Computed values

r2SCAN+D3(BJ) predicts that C6H18SSi2 [C2/c] (remark: doubtful) has a harmonic mean of the directional hole effective masses of 3.874 m0. r2SCAN meta-GGA gives PdSe5 [C2/m] (remark: doubtful: it relaxed to a cell whose proportions differ from the given one's by over 8%) a ΔHf of -0.11 eV per atom. MACE-MPA-0 (machine-learned potential) gives monoclinic NbLu2NaO6 [P21/c] a V/N of 13.0 Å³/atom. r2SCAN meta-GGA predicts that orthorhombic RhSrBaH5 [Imm2] (+2.4% uniaxial strain along [100], other dimensions held) has a me* of 0.68 m0. r2SCAN meta-GGA gives tetragonal GaInCu2S4 [I-42m] a V/N of 19.8 Å³/atom. SOGGA predicts that rhombohedral AlCrGaInO6 [R3] (spins up-up-down) has a maximum local spin moment of 2.768 Bohr magnetons and a total energy with respect to the solution started from parallel spins of -2.522 meV per Cr atom. r2SCAN meta-GGA gives Ga2Al3PAs4 [Imm2] (on the lattice of In2Al3PAs4) an average nearest-neighbor distance of 2.504 angstrom and a mean distance d_avg of the 4 nearest atoms from the Ga site of 2.514 angstrom. r2SCAN meta-GGA predicts that orthorhombic ordered Sn0.4Ge0.6Se [Immm] (+3% biaxial strain in the (001) plane, other dimensions held) has an energy relative to the unstrained structure of 17.13 meV/atom and a mean in-plane stress (negative in compression) of 3.650 GPa. HSE06 hybrid DFT predicts that rhombohedral In2AgCo2Pd3 [R3m] has a net spin moment of 0.64 μB/atom. r2SCAN+D3(BJ) predicts that monoclinic C12H8AgN5O3 [C2] (at 1 GPa) has a computed bandgap energy of 1.82 eV. DFT (PBEsol) gives monoclinic AlGaInSb3 [Cm] (+3% uniaxial strain along [001], other dimensions held) a min. optical phonon freq. at Γ (imag. as negative) of 46.58 cm⁻¹. DFT-LDA predicts that NbCrN [P4/nmm] (+0.8% biaxial strain in the (100) plane) has an average DOS within approximately ±0.2 eV of the Fermi level of 0.378 states/eV per atom. MVS gives cubic SnFeNd3 [Pm-3m] (on the lattice of Sc3FeSn) (remark: doubtful) an average DOS within approximately ±0.2 eV of the Fermi level of 1.419 states/eV per atom, a spin polarisation near the Fermi level of 69.68 % and a maximum local spin moment of 3.280 Bohr magnetons. SevenNet-0+D3(BJ) (machine-learned potential) gives monoclinic C4H2N2O4 [P21/c] (at 3 GPa) (remark: without LO-TO splitting) a highest optical phonon frequency at Γ of 3012 cm⁻¹. r2SCAN meta-GGA gives Ta2CrRu [P4/mmm] a bulk elastic modulus of 257 GPa. r2SCAN meta-GGA gives cubic Co3V [Pm-3m] a V/N of 10.5 Å³/atom. As measured, Co3V (P6/mmm) has a volume of 11.21 Å³/atom (diffraction).